We ran r2SCAN+rVV10 on 2H-barium nickel trioxide and found that its average volume per atom is 13.0 A^3/atom. Experiment gives it a volume of 13.20 Å³/atom (diffraction).

When tetragonal AgBa2Sr (space group #99) (lattice parameters set to Ba2SrZn values) is calculated with r²SCAN, the calculated energy gap is 0.00 eV.

When tetragonal BCu2Se4Tl (space group #82) is calculated with evGW0@r2SCAN, the calculated energy gap is 0.49 eV.

When cubic AuHf2Pd (space group #225) is calculated with PBEsol+DMFT, the calculated energy gap is 0.00 eV.

We ran LDA on tetragonal ordered Cd0.8Zn0.2Se0.2Te0.8 (space group #119) (-1.5% equibiaxial strain in (001)) and found that its strain energy Es is 2.072 meV atom⁻¹ and its mean in-plane stress σ∥ (positive = tensile) is -0.726 GPa.

We ran r²SCAN on monoclinic AlGa5N3P3 (space group #8) (remark: doubtful: it includes the strain energy of another functional's geometry) and found that its formation energy is -0.36 eV atom⁻¹.

We ran PBEsol on Ru3CuAl4 (space group Pmmm) and found that its incompressibility is 195 GPa.

We ran rVV10 on trigonal Ge3S4Se2 (space group #156) and found that its average volume per atom is 21.5 A^3/atom.